First-principles data

Formula  Symmetry  lab value  Method  Bulk elastic modulus [GPa]
ScInGaN3  P3m1  -  PET-OMat-S (machine-learned potential)  179
FeCoNi  P3m1  FeCoNi (alloy, Fm-3m): bulk modulus 177 GPa (from single-crystal sound velocities)  PET-OMat-S (machine-learned potential)  168
MgZnF4  I41md  -  SevenNet-l3i5+D3(BJ) (machine-learned potential)  99
TiWAl3Sn  Fdd2  -  PET-OMAD-S (machine-learned potential)  91
In3Al2GaAs3Sb3  Cm  -  PET-MAD-S 1.6 (machine-learned potential)  52
Hg2MgZn5S4Te4  P1  -  MACE-MPA-0+D3(BJ) (machine-learned potential)  48
Mg2InAl3O8  Cm  -  MACE-MPA-0 (machine-learned potential)  168
CoNi2Fe  P4/mmm  -  GGA-PBE  197
InGa2P2As  Imm2  -  PET-MAD-S 1.6 (machine-learned potential)  68
Mg2HgZn2Te5  R3m  -  PET-OMat-S (machine-learned potential)  36
Mn2FeCo5  C2/m  -  PET-OMat-S (machine-learned potential)  162
BaPbO3  Imma  -  DFT-LDA  119
Sr2Ca2AsPBr2  I4/mmm  -  GGA-PBEsol  42
In2Al3P2As3  R3m  -  PET-OMat-S (machine-learned potential)  63
Pt (platinum)  Fm-3m  bulk modulus 277 GPa (298 K)  PET-OMat-S (machine-learned potential)  250
Ti3Zr2N5  C2/m  -  PET-OMat-S (machine-learned potential)  249
Na2Sr6BiSbO12  R-3  -  SevenNet-0+D3(BJ) (machine-learned potential)  90
cubic gallium antimonide  -  bulk modulus 56.35 GPa (298 K, ultrasonic wave velocities)  GGA-PBEsol  51
AlGa3Te2Se2  Cm  -  PET-OMat-S+D3(BJ) (machine-learned potential)  30
Zn4TeSe2O  P-42m  -  GGA-PBE  62
Na4Br3Cl  Pm-3m  -  GGA-PBE  21
Pb4TeSe3  R3m  -  PET-MAD-S 1.6 (machine-learned potential)  21
MoSi2C3  P3m1  -  PET-MAD-S 1.6 (machine-learned potential)  212
Ta4C3N  Fmm2  -  PET-MAD-S 1.6 (machine-learned potential)  235